Calculated properties

monoclinic BeNb4C2 [C2/m] / DFT (r2SCAN) / ΔHf -0.4 eV/atom
GdSI [Pmmn] / hybrid DFT (HSE06) / calculated bandgap energy 3.5 eV
tetragonal Si2BAs [I-42d] / an optimally tuned hybrid (PBE-based) / tuned amount of Fock exchange in the short range 19.5 % / WF spread Ω for the orbital used to tune the hybrid 1.78 Å²
monoclinic Ca6Ge2O [P21/c] / DFT (r2SCAN) / ΔHf -1.1 eV/atom
triclinic K6Zn4O8 [P-1] / DFT (r2SCAN) / shear modulus 15 GPa / Young's modulus 40 GPa
monoclinic BiZnMn [P21/m] / DFT (r2SCAN) (remark: the magnetic order is undecided) / net magnetic moment μ 0.0 μ_B/atom
tetragonal AlHf2 [I4/mcm] / DFT (r2SCAN) / net magnetic moment μ 0.0 μ_B/atom
tetragonal Al2Ni [I4/mmm] / DFT (r2SCAN) / net magnetic moment μ 0.0 μ_B/atom
monoclinic Co2USi2 [C2/m] / DFT (r2SCAN) / maximum local moment m_max 1.74 Bohr magnetons / saturation magnetization 0.00 T / unsigned degree of spin polarisation at EF 0.00 %
orthorhombic RuNbB [Cmcm] / DFT (r2SCAN) / compression modulus 257 GPa
orthorhombic Zn2BaO3 [Immm] / r2SCAN+rVV10 / electron band mass 0.34 m_e
tetragonal In3Hg2Ag3Te8 [P-4] / G0W0 with spin-orbit coupling / calculated bandgap energy 0.4 eV
rhombohedral Sr2SbCl [R-3m], (10-17) facet / DFT (r2SCAN) / surface energy γ 0.3 J m⁻²
K24Ag7MgF48 [P-1] / DFT (r2SCAN) / shear modulus 14 GPa / Young's modulus 37 GPa
cubic indium monophosphide [F-43m], (110) facet / HSE06, as a correction to r2SCAN+rVV10 / ionization potential from the HSE06 hybrid functional 5.56 eV / electron affinity (EA) from the HSE06 hybrid functional 3.96 eV [expt.: ionisation energy = 5.85 eV ((110) face, photoemission), electron affinity = 4.38 eV (single crystal, (110) face, photoelectric threshold minus gap)]
hexagonal YInO3 (yttrium indate) [P63cm] / DFT (r2SCAN) (remark: no self-trapped carrier was found) / electron self-trapping energy 0.00 eV
monoclinic Ga7YGd24O48 [Cm], (111) facet / DFT (r2SCAN) / surface energy γ 1.3 J m⁻²
KGdPdO3 [C2/m] / hybrid DFT (HSE06) / calculated bandgap energy 2.4 eV
InS [Pnnm], Be on In's site / r2SCAN, against HSE06's band edges / donor ionization energy ΔED from the conduction band edge 1.36 eV / EA − EV 0.97 eV / ionization energy of the deepest defect level, measured from the nearer band edge 0.97 eV
rhombohedral HoSbTe3 [R3m], (0001) facet / r2SCAN+rVV10 (remark: may be polar) / surface energy γ 0.2 J m⁻²
Nb5Mo3 [P4/mmm] / DFT (r2SCAN) / mean E_vac for a set of vacancies 2.84 eV
monoclinic ZrTeS [P21/m], orbitals: S Te Zr / r2SCAN+rVV10 / Zr-d weight at the VBM (freestanding layer) 7 % / S s-projected share of the lowest unoccupied states of the isolated monolayer 1 % / relative S-p weight at the conduction band edge of the isolated layer 9 % / Te s-projected share of the lowest unoccupied states of the isolated monolayer 1 % / relative Te-p weight at the conduction band edge of the isolated layer 8 % / Zr s-projected share of the lowest unoccupied states of the isolated monolayer 1 %
tetragonal Fe5B3 [I4/mcm], double counting: fixed, kelvin: 600 / r2SCAN+DMFT at 600 K with a fixed double counting / minimum of the magnetic-ion character at the VBM and at the CBM (DMFT, 0 if gapless or if the gap is set by a wide band) 0.00 %
orthorhombic InTb3S [Pnma] / r2SCAN+rVV10 (remark: 4f moments left out) / maximum local moment m_max 0.11 Bohr magnetons / saturation magnetization 0.00 T / unsigned degree of spin polarisation at EF 0.00 %